Calculated properties

formula  space group  system  method  volume [Å³ per atom]  observed
Rb3(CN)2Br  P-3m1  -  DFT-r2SCAN  30.5  -
monoclinic TiBa2O4  C2/m, No. 12  -  DFT-r2SCAN  17.7  TiBa2O4 (P21/c): volume 17.61 Å³/atom (diffraction)
trigonal Ca2SrCl6  P-31m, No. 162  -  r²SCAN+rVV10  28.9  -
hexagonal Pt9Ba2B6  P6/mmm, No. 191  -  DFT-r2SCAN  15.8  -
orthorhombic MgBaH4  Cmcm, No. 63  -  r²SCAN+rVV10  13.3  -
orthorhombic RhCaSi2  Cmcm, No. 63  -  DFT-PBEsol  17.8  -
trigonal MgSrAsH  P3m1, No. 156  -  DFT-HSE06  20.3  -
Ac2Os2I  P-6m2  -  r²SCAN+rVV10  30.9  -
orthorhombic CdAsP  I212121, No. 24  -  DFT-HSE06  23.9  -
hexagonal PdCaC3  P6/mmm, No. 191  -  DFT-r2SCAN  13.7  -
monoclinic Sn4O7  Pm, No. 6  ISPIN = 1  r²SCAN+rVV10  13.0  -
tetragonal AlNaSiO4  I-4, No. 82  -  DFT-PBEsol  13.3  AlNaSiO4 (P32): volume 13.44 Å³/atom (300 K, diffraction)
rhombohedral Sn2LiSb2  R-3m, No. 166  -  vdW-DF-cx  26.9  -
cubic InBa  Pm-3m, No. 221  -  DFT-PBE  39.1  -
tetragonal Li7Na13As  P4/mmm, No. 123  -  DFT-r2SCAN  30.0  -
tetragonal CdCs2F4  I4/mmm, No. 139  -  DFT-r2SCAN  21.1  -
rhombohedral PbCsH  R-3m, No. 166  -  DFT-r2SCAN  35.6  -
orthorhombic HgCuSeCl  Pbam, No. 55  -  DFT-r2SCAN  24.1  volume 23.54 Å³/atom (diffraction)
tetragonal ordered PtGa0.5Al1.5  P-4m2, No. 115  -  r²SCAN+rVV10  17.1  -
cubic Tl2Cu  Fm-3m, No. 225  ISPIN = 1  DFT-r2SCAN  23.4  -
monoclinic LaIO4  Pc, No. 7  -  r²SCAN+D4  15.3  -
RuAsP  Pmn21  -  vdW-DF3-opt2  15.7  -
Rb2CaSnO4  P21/m  -  DFT-r2SCAN  19.9  -
YP5O14  C2/c  -  DFT-r2SCAN  12.9  YP5O14 (Pnma): volume 12.38 Å³/atom (296 K, diffraction)